Lattice constant a, by material and method

### TaS2 (R-3m)
| source | value | notes |
|---|---|---|
| r2SCAN+D3(BJ) | 3.363 Å | calculated |
| rVV10 | 3.405 Å | calculated |
| PBE+D3(BJ) | 3.328 Å | calculated |
| r2SCAN+rVV10 | 3.365 Å | calculated |
| experiment | 3.32 Å | γ, C19 type, X-ray diffraction |
| experiment | 3.335 Å | 6R |
| experiment | 3.34 Å | delta |

### D024 HfPd3 (P63/mmc)
| source | value | notes |
|---|---|---|
| PBE0 | 5.621 Å | calculated |
| vdW-DF-cx | 5.591 Å | calculated |
| PBEsol | 5.587 Å | calculated |
| r2SCAN | 5.62 Å | calculated |
| LDA | 5.537 Å | calculated |
| revTPSS | 5.587 Å | calculated |
| HSE06 | 5.62 Å | calculated |
| PBE | 5.66 Å | calculated |
| experiment | 5.595 Å | DO24 |
| experiment | 5.593 Å | D0_24 |
| experiment | 5.606 Å | TiNi3 type |

### β-Cr2N
| source | value | notes |
|---|---|---|
| r2SCAN | 4.741 Å | calculated |
| PBEsol | 4.718 Å | calculated |
| experiment | 4.759 Å | hexagonal close-packed, N superlattice, Cr-rich end of homogeneity range |

### CeRuSiH (P4/nmm)
| source | value | notes |
|---|---|---|
| PBEsol | 4.128 Å | calculated |
| experiment | 4.18 Å | - |

### TiAg (P4/mmm)
| source | value | notes |
|---|---|---|
| r2SCAN | 2.812 Å | calculated |
| PBEsol | 2.774 Å | calculated |
| experiment | 2.902 Å | diffraction |

### TlO3Br (R3m)
| source | value | notes |
|---|---|---|
| r2SCAN | 6.137 Å | calculated |
| experiment | 6.149 Å | KBrO3 type |

### Li3As (Fm-3m)
| source | value | notes |
|---|---|---|
| PBEsol | 6.078 Å | calculated |
| PBE | 6.154 Å | calculated |
| experiment | 6.214 Å | powder X-ray diffraction |

### LaPdP (P63/mmc)
| source | value | notes |
|---|---|---|
| PBEsol | 4.225 Å | calculated |
| r2SCAN | 4.28 Å | calculated |
| experiment | 4.269 Å | Ni2In type |